Simulation summary

HgTb (space group Pm3̄m) was studied in r2SCAN, where its V/N equals 25.5 Å³ per atom. Measurements on it find a volume of 24.88 Å³/atom (diffraction).
Within r2SCAN, CuNa₄O₈Pd₃ (space group C2/m) is found to have a V/N of 11.5 Å³ per atom.
Within r²SCAN+U, Ca₄Co₅Fe₃O₂₄Sr₄ (space group P1) is found to have a V/N of 11.1 Å³ per atom.
Within r²SCAN+rVV10, C₆H₂Cl₂INO₂ (space group Pnma) is found to have a V/N of 15.1 Å³ per atom. Experiment gives it a volume of 15.52 Å³/atom (90 K, diffraction).
Within r2SCAN, WTc2Se4 (space group P1) is found to have a V/N of 21.5 Å³ per atom.
Within r2SCAN, Sr3Zn7Ga4 (space group C2/m) is found to have a V/N of 20.1 Å³ per atom.
Within r2SCAN, Ba2Pt6AlAs (space group R-3m) is found to have a V/N of 21.9 Å³ per atom.
CGe₂NTi₄ (space group P3̄m1) was studied in r2SCAN, where its V/N equals 13.0 Å³ per atom.
Within r2SCAN, CuFe₅Hf₆ (space group Immm) is found to have a V/N of 15.7 Å³ per atom.
Within r²SCAN+U, Rb2TlNpBr6 (space group P21/c) is found to have a V/N of 39.7 Å³ per atom.
Within r2SCAN, CuMg₁₁Sr (space group C2/m) is found to have a V/N of 23.4 Å³ per atom.
Mg₄OP₂ (space group I4/mmm) was studied in r2SCAN, where its V/N equals 15.5 Å³ per atom.